InGa4Al2N7 [Cm], neutral Ga-on-Al antisite (site 1 of 2), 42-atom cell; mBJ; computed widest gap near the Fermi level: 1.912 eV; computed gap between filled and empty levels: 1.912 eV
Ga$_4$NP$_3$ [Cm], point defect S$_{\mathrm{P}}$ (site 6 of 6), site fraction 1/12; r²SCAN; computed widest gap near the Fermi level: 0.961 eV; computed gap between filled and empty levels: 0.000 eV
Ga$_2$Al$_3$Sb$_5$ [I-4m2], point defect V$_{\mathrm{Ga}}$[0], 30-atom supercell; r²SCAN; computed widest gap near the Fermi level: 0.931 eV; computed gap between filled and empty levels: 0.000 eV
langasite-type La$_3$Ga$_5$SnO$_{14}$, point defect Al$_{\mathrm{Ga}}$ (site 2 of 2), site fraction 1/10; HSE; computed widest gap near the Fermi level: 5.251 eV; computed gap between filled and empty levels: 5.251 eV; vs lab value: undoped La3Ga5SnO14 (langasite family, P321): band gap 4.6 eV
S [P3$_2$21], point defect Cd$_{\mathrm{S}}$ (site 1 of 2), 3.7% Cd substitution; DSH; computed widest gap near the Fermi level: 2.859 eV; computed gap between filled and empty levels: 2.859 eV; vs lab value: undoped S (Fddd): band gap 2.5 eV
Zn$_3$Ta$_2$O$_8$ [C2/c], point defect Hg$_{\mathrm{Zn}}$ (site 2 of 2), site fraction 1/6; HSE; computed widest gap near the Fermi level: 4.555 eV; computed gap between filled and empty levels: 4.555 eV; vs lab value: undoped Zn3Ta2O8 (C2/c): band gap 4.5 eV (powder, UV-Vis diffuse reflectance)
RbAlS$_2$ [Ama2]; HSE; computed widest gap near the Fermi level: 4.180 eV; computed gap between filled and empty levels: 4.180 eV
CdGeO3 perovskite [Pnma], Ga substituting for Ge, 1 in 8; DD-r2SCANH (remark: doubtful: the moment doesn't fit the electron count, so bands are partly filled on this k-mesh); computed widest gap near the Fermi level: 3.267 eV; computed gap between filled and empty levels: 0.000 eV; net spin moment of the cell: 0.750 μB; largest spin moment on one atom: 0.095 μB
Cd7S6Se [R3m], Te substituting for S (site 2 of 6), 1 in 18; r2SCAN+D3(BJ)+SOC; computed widest gap near the Fermi level: 1.107 eV; computed gap between filled and empty levels: 1.107 eV
Cd$_2$HgZnS$_4$ [Pmm2], point defect Zn$_{\mathrm{Cd}}$[0], 32-atom supercell; r²SCAN; computed widest gap near the Fermi level: 1.141 eV; computed gap between filled and empty levels: 1.141 eV
MgCdZn4O6 [Pm], Li substituting for Mg, 1 in 4; GGA-PBEsol; computed widest gap near the Fermi level: 0.766 eV; computed gap between filled and empty levels: 0.000 eV
Ca2VN3 [Cmc21], neutral N interstitial, 36-atom cell; r2SCAN+rVV10; computed widest gap near the Fermi level: 1.323 eV; computed gap between filled and empty levels: 1.323 eV
CdHgZn2Se4 [Pm]; HSE; computed widest gap near the Fermi level: 1.215 eV; computed gap between filled and empty levels: 1.215 eV
Cd$_8$S$_5$SeTe$_2$ [Pmm2]; HSEsol; computed widest gap near the Fermi level: 1.266 eV; computed gap between filled and empty levels: 1.266 eV
chalcopyrite CuGaSe$_2$, point defect Ru$_{\mathrm{Ga}}$, site fraction 1/8; HSE; computed widest gap near the Fermi level: 0.294 eV; computed gap between filled and empty levels: 0.000 eV; net spin moment of the cell: 1 μB; largest spin moment on one atom: 0.922 μB; vs lab value: undoped CuGaSe2 (chalcopyrite, I-42d): band gap 1.66 eV
CaBiO$_2$I [I4mm], point defect Y$_{\mathrm{Ca}}$, site fraction 1/5; vdW-DF3-opt1; computed widest gap near the Fermi level: 2.003 eV; computed gap between filled and empty levels: 0.000 eV